Computed values

Cu2P (Fm-3m, no. 225), (111) facet, film thickness 15.6 Å | DFT (r2SCAN) | work function: 4.90 eV
Ti3Ni (Cmcm, no. 63) | vdW-DF2 | calculated band gap: 0.00 eV
Ti4AlSiC2 (P-6m2, no. 187), neutral interstitial carbon, 32-atom supercell, elemental reference states | DFT (r2SCAN) | defect formation energy: 1.19 eV
Ti3Cr2C2N3 (R-3m, no. 166), neutral carbon-site vacancy, cell size N_atoms = 40 | DFT (r2SCAN) | mean outward shift of the defect site's first shell of neighbours: 0.068 Å | largest shift of a host atom: 0.114 Å
Ni3AgSn2Sb (Cm, no. 8), (010) facet, film thickness 6.2 Å | hybrid DFT (HSE06) (remark: doubtful: it includes the strain energy of another functional's geometry) | surface energy: 0.96 J/m²
SnBr2 (P63/m) | HSE12s | calculated band gap: 3.27 eV [experiment: SnBr2 (Pnma): band gap 3.5 eV (single crystal, 300 K, optical absorption)]
LiNbO3-type ZnSnO3 (R3c, no. 161), manganese substituting for tin, 1/8 substitution | PBEsol+DMFT | largest lasting moment of a d shell in the paramagnet: 3.027 μB | largest instantaneous moment of a d shell: 3.217 μB
Mg2Ni3In3 (P63/mcm), neutral Mg interstitial, 32-atom cell | r²SCAN+rVV10 | density of states within about 0.4 eV of the Fermi level: 0.303 states/eV per atom
Ag2Cu3Al (P2/m, no. 10), (110) facet, film thickness 9.4 Å | DFT (r2SCAN) | surface energy: 1.24 J/m²
WTiIr2O8 (Cmm2), neutral O vacancy (site 4 of 4), 24-atom cell, from the pure elements | DFT (r2SCAN) | defect formation energy: 4.02 eV
KIrF6 (R-3m, no. 166), (11-20) facet, film thickness 15.2 Å | hybrid DFT (HSE06) | mean distance to the nearest neighbour: 1.997 Å | distance between the film's outermost nuclei: 14.32 Å | shortest distance between two atoms: 1.846 Å
PuO (R-3m, no. 166), neutral oxygen-site vacancy, 28-atom supercell, Pu-rich conditions | PET-OMat-S (machine-learned potential) (remark: doubtful) | defect formation energy: 0.57 eV
SrCu2O2 (I4_1/amd, no. 141), rhodium substituting for copper, 1/12 substitution | r²SCAN+D3(BJ) (remark: doubtful) | net spin moment of the cell: 2 μB | largest spin moment on one atom: 0.917 μB
D0a NbNi3 | DFT (r2SCAN) | energy of formation: -0.28 eV per atom [experiment: formation enthalpy -130 kJ/mol (give or take 0.049, by calorimetry)]
La2BiS (R-3m, no. 166) | HISS | density of states within about 0.4 eV of the Fermi level: 0.352 states/eV per atom
HfNb2WN4 (P-6m2, no. 187) | hybrid DFT (HSE06) (remark: doubtful: it includes the strain energy of another functional's geometry) | energy of formation: -0.99 eV per atom
CsCl-type VTc | HSE12s | calculated band gap: 0.00 eV
Pb8Se5STe2 (F222) | DFT (r2SCAN) (remark: doubtful) | mean electron mass: 0.16 electron masses
CeMo2CSi2 (P4/mmm, no. 123), aluminum substituting for silicon, 1/8 substitution | r²SCAN+D3(BJ)-ATM | density of states within about 0.4 eV of the Fermi level: 1.128 states/eV per atom
Ca4LaSe5 (I4/mmm), neutral Ca vacancy (site 2 of 2), 30-atom cell | DFT (PBEsol) | density of states within about 0.4 eV of the Fermi level: 0.092 states/eV per atom
BeZn2Te3 (Imm2, no. 44), (100) facet, film thickness 10.4 Å | DFT-LDA | electron affinity: 3.62 eV
Au2Ag8InSn (P-1, no. 2) | DFT (r2SCAN) | density of states within about 0.4 eV of the Fermi level: 0.282 states/eV per atom
In4GaAs4Sb (Cm), (010) surface, 8.6 Å film | DFT-LDA | electron affinity: 4.06 eV
ZrTi3Se8 (R-3m, no. 166), nanosheet, 2L | HSE06+D3(BJ) (remark: doubtful) | electron affinity: 5.30 eV